Calculated properties

Within r2SCAN+rVV10, Ta2Tc (space group I4/mmm) is found to have a calculated band gap of 0.00 eV.
hexagonal Mn3Ge (space group P63/mmc) was studied in r²SCAN, where its calculated band gap equals 0.00 eV. As measured, Mn3Ge (phase not stated) has a band gap of 0 eV (a metal, no gap).
ZnSc2Se4 spinel was studied in r²SCAN, where its calculated band gap equals 0.52 eV. In experiments on it, the band gap is 1.33 eV (powder, band-to-band photoluminescence peak).
Sr3(AsO4)2 (strontium arsenate) (space group R-3m) was studied in G0W0 with spin-orbit coupling, where its calculated band gap equals 7.31 eV.
KNbF6 (potassium hexafluoroniobate) (space group P42/mcm) was studied in an optimally tuned hybrid with spin-orbit coupling, where its calculated band gap equals 10.76 eV.
La2Zr2O7 (lanthanum zirconate) (space group Fd-3m) was studied in HSE, where its calculated band gap equals 5.60 eV.
Within DD-r2SCANH with spin-orbit coupling, Cu2InGaTe4 (space group I-4) is found to have a calculated band gap of 0.84 eV. As measured, Cu2InGaTe4 (alloy, I-42d) has a band gap of 1.27 eV (film, optical absorption).
LaYO3 (lanthanum yttrium oxide) (space group Ibca) was studied in r²SCAN, where its calculated band gap equals 4.22 eV.